DFT results

* PbTi2SnO6 (Amm2): r2SCAN volume 13.4 A^3/atom
* Y4PtAg3 (P4/mmm): r2SCAN volume 23.1 A^3/atom
* cubic KTO: r2SCANh volume 12.6 A^3/atom; vs measured: volume 12.69 Å³/atom (298 K, diffraction)
* BiTeSe (C2/m): r2SCAN+rVV10 volume 31.1 A^3/atom